DFT results

Calculations on a (130) slab of barium gallate (BaGa<sub>2</sub>O<sub>4</sub>) [No. 36] (outermost layer O (out of GaO), subsurface Ga (out of GaO) and Ba, from the bulk band edges) with HSE06 hybrid DFT yield an ionization energy of 7.02 eV.
With HSE06 hybrid DFT, we obtain for a (101) slab of bismuth oxytelluride (Bi<sub>2</sub>O<sub>2</sub>Te) [No. 139] (outermost layer a half-occupied layer of Te, subsurface O, from the bulk band edges) an electron affinity of 4.94 eV.
Calculations on a Pb-for-Bi substitution in Ba<sub>2</sub>BiTaO<sub>6</sub> [No. 12] with HSE06 hybrid DFT (remark: The perfect crystal gains by a distortion that a defect or a carrier set off in another calculation, so it is probably unstable at 0 K, and these numbers are for the undistorted form) yield a transition level above valence band (+1/-1) of 1.04 eV and a transition level below conduction band (+1/-1) of 2.49 eV.
With r2SCAN+U, we obtain for CuMnVO4 [Cmcm] a volume of 11.6 Å³/atom. When it is measured, the volume is 11.67 Å³/atom (293 K, diffraction).